How well do first-principles methods describe Tb2O2S (P-3m1)?

Lattice constant a
- calculated, DFT-PBEsol: 3.769 Å
- measured: 3.81 Å (hexagonal)
- measured: 3.824 Å (powder, XRD pattern fitting)

Lattice constant c
- calculated, DFT-PBEsol: 6.532 Å
- measured: 6.626 Å (hexagonal)
- measured: 6.628 Å (powder XRD)
- measured: 6.598 Å (powder, XRD pattern fitting)

Formation energy
- calculated, SevenNet-0 (machine-learned potential): -3.232 eV/atom
- calculated, r2SCAN+rVV10: -3.594 eV/atom
- calculated, DFT-PBEsol: -3.197 eV/atom
- calculated, DFT-r2SCAN: -3.537 eV/atom
- measured: -1763 kJ/mol, or -3.654 eV/atom (formation enthalpy, powder, average of compiled experimental values)